[DFT-PBEsol] CaIn2O6Sn (#148): static εr = 9.9
[DFT-HSE06] N2SiSnTi4 (#187) (remark: without LO-TO splitting): ω_max(Γ) = 575 cm^-1
[DFT-PBEsol] H4PdSr2 (#139): CBM effective mass = 0.42 m₀
[DFT (LDA)] CGe2Sn (#156): calculated band gap = 0.00 eV
[DFT-PBEsol] BaCaRuGaO6 (F-43m) (remark: not the ground state): magnetization M = 0.29 μ_B/atom
[PET-OMat-S (machine-learned potential)] Ag2Al3Mo2Ni (#99) (remark: without LO-TO splitting): ω_max(Γ) = 364 cm^-1
[DFT-HSE06] Ca3In3Si2TaO14 (P321): mean atomic volume = 13.7 Å3/atom
[PBEsol+DMFT] AlCdHfPd (#216): max. long-lived d moment (PM state) = 0.000 μB, max. d-shell μ_inst = 0.758 μB, quasiparticle mass renormalization = 1.006
[DFT-PBEsol] Na2Al2As3 (P21/c), +1.2% biaxial strain in the (010) plane: mean atomic volume = 22.8 Å3/atom [measured: unstrained Na2Al2As3 (P21/c): volume 22.70 Å³/atom (diffraction)]
[DFT-HSE06] CuLiPRb (#11): mean atomic volume = 24.3 Å3/atom
[DFT-HSE06] BaCaAl4O8 (Pm), -2.25% biaxial strain in the (100) plane: mean atomic volume = 10.9 Å3/atom
[DFT-HSE06] La5Pb4 (#12): density of states N(E) averaged over approximately EF ± 0.2 eV = 0.541 states/eV per atom
[MACE-MPA-0 (machine-learned potential)] FeIr2W (#123): mean atomic volume = 13.9 Å3/atom
[DFT-r2SCAN] NaLiSnTeO6 (R3): strong-absorption onset (α = 10 μm⁻¹) = 4.505 eV, reflectance (589 nm) = 8.907 %, refractive index n (λ = 589 nm) = 1.851, optical extinction coefficient at a wavelength of 589 nm = 0.000, refractive index n (λ = 193 nm) = 1.941, optical extinction coefficient at a wavelength of 193 nm = 0.265
[PBEsol+DMFT] CoNiPd2 (#187): max. long-lived d moment (PM state) = 1.703 μB, max. d-shell μ_inst = 1.931 μB, quasiparticle mass renormalization = 3.875
[r²SCAN+rVV10] AuPb3Rh4 (#123): calculated band gap = 0.00 eV
[DFT-r2SCAN] IrLaLu5Se2 (#38), on the lattice of LaLu5IrTe2: calculated band gap = 0.00 eV
[rev-vdW-DF2] Ba2CoO2Cl2 (I4/mmm): density of states N(E) averaged over approximately EF ± 0.2 eV = 0.434 states/eV per atom, spin polarization around the Fermi energy = -81.05 %, highest spin moment of any atom = 2.192 μB
[DFT-PBEsol] Na2Ge2Se5 (P21/c): Debye characteristic temperature from elastic data = 138.0 K
[MS1] AgAuMg2O4 (#65): density of states N(E) averaged over approximately EF ± 0.2 eV = 0.375 states/eV per atom
[MACE-MPA-0 (machine-learned potential)] BFe3 (#121): B0 = 198 GPa
[rev-vdW-DF2] SiSe2 (Ibam) (remark: doubtful: it relaxed to a cell whose proportions differ from the given one's by over 8%): hole effective mass (harmonic mean over directions) = 1.216 m₀
[HLE17] Hf4S2Se10TiZr (#1), +3% biaxial strain in the (001) plane: calculated min. direct gap = 0.638 eV
[DFT-r2SCAN] AgScSe2 (#19): mean atomic volume = 22.3 Å3/atom
[DFT-PBEsol] Zr2Si3C2Ge3 (R3m): ΔEf = 0.20 eV atom⁻¹
[HLE16] Ba5O14SrTi4 (#38), +0.5% uniaxial strain along [001]: calculated min. direct gap = 1.834 eV
[DFT-PBEsol] CdFe2Mn (#123): magnetization M = 2.08 μ_B/atom
[DFT-PBEsol] AuBiTe (C2/c), +0.8% biaxial strain in the (001) plane (remark: doubtful: it relaxed to a cell whose proportions differ from the given one's by over 8%): elastic strain energy = 0.682 meV/atom, mean biaxial stress (tension positive) = 0.687 GPa
[MS2] HfMgSc (#107): density of states N(E) averaged over approximately EF ± 0.2 eV = 0.727 states/eV per atom, average electron speed at the Fermi level = 2.920 10⁵ m/s
[optPBE-vdW] AsGaIn5N5 (#8), +2% biaxial strain in the (001) plane: calculated band gap = 0.00 eV
[DFT-PBEsol] GeMnSc (#62) (remark: not the ground state): mean atomic volume = 15.8 Å3/atom
[LAK] tetragonal BMo2 (#140): density of states N(E) averaged over approximately EF ± 0.2 eV = 0.607 states/eV per atom